First-principles data

With BEEF-vdW, we obtain for Au₂U (space group No. 65) a ΔEf of -0.4 eV/atom.

Calculations on As₄Ga₆InSb₃ (space group No. 8) with r²SCAN yield a ΔEf of -0.3 eV/atom.

With r²SCAN+D3(BJ)-ATM+SOC, we obtain for BaMg₃O₆Sr₂ (space group No. 5) (shear strain of +4.5% between the [100] and [010] directions) a CBM effective mass of 0.43 m_0.

Calculations on Al₂Ga₃N₄Sb (space group No. 8) (+3% biaxial strain parallel to (001)) with LDA yield a calculated energy gap of 0.0 eV.

Calculations on YSc2InN4 (space group Pmmm) with GW (G₀W₀@PBE) yield a calculated energy gap of 1.7 eV.

Calculations on Ag₂GaIn₂Sn₃ (space group No. 21) (+2% biaxial strain parallel to (100)) with HSEsol (remark: doubtful: it relaxed to a cell whose proportions differ from the given one's by over 8%) yield an atomic volume of 23 Å³/atom.

With HSE06, we obtain for AsAuC₂Mn₄ (space group No. 187) (remark: doubtful) a compression modulus of 88 GPa.

With PBEsol, we obtain for B1 AlN (-1% uniaxial deformation along [110]) a calculated energy gap of 4.5 eV. In experiments on unstrained AlN (wurtzite, P63mc), the band gap is 6.1 eV (0 K).

With HSE06, we obtain for CaFeOSe (space group No. 4) a maximum local spin moment of 3.534 μ_B. Experiment gives CaFeOSe (Cmc21) an ordered moment of 3.52 μB (for Fe, 5 K, powder neutron diffraction).

Calculations on Al₄As₃InN₂ (space group No. 119) with LDA yield a calculated energy gap of 0.0 eV.

With PBEsol, we obtain for Co₂ReSi (space group No. 225) an atomic volume of 12 Å³/atom.

Calculations on TaVPt2Se8 (space group P-1) with rVV10 yield an atomic volume of 23 Å³/atom.

Calculations on C₂CuN₂Se₂ (space group No. 14) (fixed C₂HgN₂Se₂ cell) with r²SCAN yield an electronic density of states near the Fermi level (within about 0.4 eV) of 0.309 states/eV per atom, a spin polarization near EF of -45.22 % and a maximum local spin moment of 0.330 μ_B.

Calculations on Al₄CoIr₅ (space group No. 123) (+1% biaxial (001) strain at constant perpendicular cell length) with PBEsol yield a magnetization M of 0.3 μB/atom.

Calculations on Hf3TiRh4As4 (space group Pm) with r²SCAN+SOC (remark: doubtful: the average over energy may be far from the value at the Fermi level itself, and can even change the other way) yield an electronic density of states near the Fermi level (within about 0.4 eV) of 0.273 states/eV per atom.

Calculations on TaCrPt6 (space group P-6m2) with MACE-MPA-0 (machine-learned potential) yield an elastic constant C44 of 58.44 GPa, a ν_VRH of 0.346, a longitudinal wave speed cL in a polycrystal of 4.352 km/s, a polycrystalline transverse sound velocity of 2.113 km/s and a Debye temperature (elastic) of 283.7 K.

Calculations on SrSiCl6 (space group Fm-3m) with r²SCAN yield a ΔEf of -1.6 eV/atom.

Calculations on B₂InN₂Sb (space group No. 156) with MS-B86bl yield an electronic density of states near the Fermi level (within about 0.2 eV) of 0.146 states/eV per atom.

With HSE06, we obtain for Nb₃Si₂Sn₂Ti (space group No. 187) an electronic density of states near the Fermi level (within about 0.4 eV) of 0.414 states/eV per atom.

Calculations on Mo₅PdTaTi (space group No. 71) with PET-OMat-S (machine-learned potential) yield an arithmetic mean of the Voigt and Reuss shear moduli of 68.99 GPa, a VRH-averaged elastic modulus E of 186.6 GPa, a ν_VRH of 0.352, a longitudinal wave speed cL in a polycrystal of 5.342 km/s, a polycrystalline transverse sound velocity of 2.553 km/s and a Debye temperature (elastic) of 339.4 K.

Calculations on C₄S₆ (space group No. 14) (at a pressure of 1.5 GPa) with r²SCAN+D3(BJ) yield a calculated direct band gap of 1.525 eV.

Calculations on CrCu₃Ti₄ (space group No. 123) with PBEsol yield an electronic density of states near the Fermi level (within about 0.2 eV) of 1.085 states/eV per atom, a spin polarization near EF of 2.52 % and a maximum local spin moment of 0.441 μ_B.

Calculations on Ru2HfVN4 (space group R3m) with WC yield an electronic density of states near the Fermi level (within about 0.2 eV) of 0.409 states/eV per atom, a spin polarization near EF of 87.28 % and a maximum local spin moment of 1.010 μ_B.

Calculations on CrPt₅ (space group No. 123) with PBEsol yield a magnetization M of 0.1 μB/atom.